Calculated properties

Formula & Symmetry & System & Theory & Remark & Result & experimental value \\
\hline
Y2Al2Se & R-3m & on the lattice of Y2Ga2Se & TM & - & electronic DOS in a window of about ±0.2 eV centered on the Fermi energy 0.311 states/eV per atom & - \\
Ta2Ru3Al & Cmmm & - & PBEsol & - & E_form -0.5 eV/atom & - \\
AgNNi3 & Pm-3m, No. 221 & ε_biax = +3% in the (001) plane & TM & - & magnetization M 0.2 Bohr magnetons per atom & - \\
Hf3Se2 & I4/mmm, No. 139 & - & HSE06+D3(BJ) & - & frequency of the lowest Γ-point optical mode (negative values denote imaginary frequencies) 82.84 cm^-1 & - \\
Bi2CdSi & I-42d, No. 122 & uniaxial strain ∥ [100]: -2% & HSE06 & - & calculated bandgap 0.0 eV & - \\
Bi3In4O12Sb & Pm, No. 6 & - & r2SCAN & - & mean electronic dielectric constant ε∞ 5.613; orientationally averaged refractive index in the long-wavelength limit 2.369 & - \\
full-Heusler Fe2GeTi & - & - & MACE-MPA-0 (machine-learned potential) & - & volume 12 Å3/atom & - \\
NiCu2Al & P4/mmm & - & vdW-DF3-opt1 & - & volume 12 Å3/atom & - \\
HgSe & Pnma, No. 62 & (100) plane strained biaxially by -2.25%, remaining dimensions unchanged & rVV10 & without LO-TO splitting & highest Γ-point phonon frequency 188 cm^-1 & unstrained HgSe (F-43m): highest zone-centre phonon 133 cm⁻¹ (90 K, Raman scattering) \\
Au3Hf2Pd & P4mm, No. 99 & - & MS-B86bl & doubtful: it includes the strain energy of another functional's geometry & E_form -0.8 eV/atom & - \\
Ba2AgSb & R3m & - & HSE06 & - & calculated bandgap 0.9 eV & - \\
BaCl4Sr & R-3m, No. 166 & - & r2SCAN & - & a-axis length 5.077 angstrom; c 24.77 angstrom; mass density 3.304 g/cm^3; average nearest-neighbor distance 3.052 angstrom; average distance from Cl to its 4 nearest neighbors 3.106 angstrom & - \\
CInNb2 & R3m, No. 160 & - & r2SCAN & - & a-axis length 3.166 angstrom; c 21.83 angstrom; mass density 8.223 g/cm^3; average nearest-neighbor distance 2.400 angstrom & CInNb2 (P63/mmc): density 8.29 g/cm³ (X-ray diffraction) \\
Cd3N2 & C2/m, No. 12 & at the lattice parameters of Ca3N2 & PET-MAD-S 1.6 (machine-learned potential) & without LO-TO splitting & highest Γ-point phonon frequency 597 cm^-1 & - \\
Ag3Al4Au & P4/mmm, No. 123 & - & HSE06 & - & calculated bandgap 0.0 eV & - \\
NbRhCoZn & I-4m2 & at 20 GPa & LDA & - & electronic DOS in a window of about ±0.2 eV centered on the Fermi energy 0.398 states/eV per atom; mean Fermi speed 4.902 10⁵ m/s & - \\
AlPt4Ta & F-43m, No. 216 & - & PBEsol & - & volume 16 Å3/atom & - \\
W2B & I4/mcm & +1.5% biaxial strain in the (110) plane, other dimensions held & r2SCAN & - & calculated bandgap 0.0 eV & unstrained W2B (I4/mcm): band gap 0 eV (a metal, no gap) \\
BrCs2H3K2 & Pmmm, No. 47 & - & LDA & - & modulus of rigidity (Hill average) 7.86 GPa; polycrystalline Young's modulus (Hill) 19.99 GPa; maximum phonon frequency at Γ (simulation cell) 740.5 cm^-1; Voigt-Reuss-Hill Poisson ratio ν_VRH 0.271; longitudinal wave velocity of the polycrystalline aggregate 2.913 km/s; polycrystalline transverse sound velocity 1.633 km/s & - \\
Pd2Zn3 & R-3m, No. 166 & - & HSE06 & - & volume 14 Å3/atom & - \\
AsBi3La6Sb2 & C2, No. 5 & - & PET-OMat-S (machine-learned potential) & - & B0 49 GPa & - \\
HfAuAgZn & F-43m & - & PET-OMat-S (machine-learned potential) & without LO-TO splitting & highest Γ-point phonon frequency 137 cm^-1 & - \\
ScNb4Cu & P4/mmm & - & r2SCAN & - & volume 18 Å3/atom & - \\
SnGe3Te8 & P-4 & - & LDA & doubtful: it includes the strain energy of another functional's geometry & E_form 0.0 eV/atom & - \\
AlNb4 & I4/m, No. 87 & - & r2SCAN & - & volume 18 Å3/atom & - \\
Cr7Ta & I4/mmm, No. 139 & - & LDA & - & electronic DOS in a window of about ±0.2 eV centered on the Fermi energy 0.653 states/eV per atom & - \\
Ag2CdZr & I-4m2, No. 119 & - & PBEsol & - & E_form -0.1 eV/atom & - \\
CuGeHf & P63mc, No. 186 & at the lattice parameters of HfCuSn & PET-OMat-S (machine-learned potential) & without LO-TO splitting & highest Γ-point phonon frequency 160 cm^-1 & - \\
S2Te4Ti3 & P3m1, No. 156 & P = 4 GPa & HISS & - & calculated bandgap 0.0 eV & - \\
BaAsF & Cmcm & - & r2SCAN & without LO-TO splitting & highest Γ-point phonon frequency 243 cm^-1 & - \\
α-Si3N4 & P31c & +4.5% shear strain between [0001] and [11-20] & evGW@r2SCAN & - & calculated minimum direct band gap 6.804 eV & unstrained Si3N4 (P31c): optical gap 5.6 eV (powder, diffuse reflectance edge) \\
Al4S2Se3Te & P1, No. 1 & - & PBEsol & - & volume 25 Å3/atom & - \\